How well do first-principles methods describe Sn2IF3 (Cmcm)?

Volume: calculated: PET-MAD-S 1.6 (machine-learned potential) 22.9 Å³/atom; LDA 20.8 Å³/atom; HSE06 23.59 Å³/atom; r2SCAN+rVV10 22.01 Å³/atom; PBEsol 21.79 Å³/atom; r2SCAN 23.05 Å³/atom; PBEsol+D3 21.78 Å³/atom; r2SCAN+SOC 23.06 Å³/atom | experiment: 22.97 Å³/atom (diffraction)